Calculated properties

When bct carbon in I4/mmm is calculated with GGA-PBE, the cell volume per atom is 6.1 Å³/atom. When C (Fd-3m) is measured, the volume is 5.67 Å³/atom (283 K, diffraction).

We ran GGA-PBEsol on K3Cl2Br in I4/mmm and found that its theoretical direct gap Eg,dir is 4.669 eV.